Calculated properties

r²SCAN+rVV10 gives C18H17BrOTi in P-1 an electron effective mass of 14.00 m₀.
r2SCAN meta-GGA gives bismuth copper selenium oxide in P4/nmm, No. 129 a basal-plane hole effective mass of 0.74 m₀ and a m*h,∥c of 1.9 m₀. When it is measured, the hole mass is 0.8 m_e (polycrystal, 298 K, density-of-states, undoped, single parabolic band analysis with acoustic phonon scattering, Seebeck and carrier concentration) and the hole mass is 0.6 m_e (powder).
r2SCAN meta-GGA predicts that Hf6MoIn5 in Cmmm, No. 65 has a nearest-neighbour Hf–In distance of 2.93 Å and a nearest-neighbour Hf–Mo distance of 2.94 Å.
r²SCAN+U+rVV10 gives Cs2FeI4 in P21/m, No. 11 a Bader partial charge averaged over Cs sites of 0.83 e, a Bader partial charge averaged over Fe sites of 1.01 e and a Bader partial charge averaged over I sites of -0.67 e.